orthorhombic PtSi, -1.2% biaxial strain in the (001) plane | DFT (PBE) | volume: 15 Å³ per atom [experiment: unstrained PtSi (Pnma): volume = 14.95 Å³/atom (diffraction)]
α-quartz SiO2, +2.25% uniaxial strain along [0001] | BKS (force field) | volume: 13 Å³ per atom [experiment: unstrained SiO2 (P3221): volume = 12.54 Å³/atom (diffraction)]
NaTl-type LiCd in Fd-3m | DFT (PBEsol) | volume: 18 Å³ per atom
In4P2AsSb in P-4m2, at 8 GPa | GFN1-xTB (tight binding) | volume: 26 Å³ per atom